- t-Se: r2SCAN+D3(BJ) calculated band-gap energy 1.07 eV; vs lab value: band gap = 1.85 eV
- ordered Sn0.25Ge0.375Si0.375 (Pm), +2.4% equibiaxial strain in (001): r2SCAN calculated band-gap energy 0.00 eV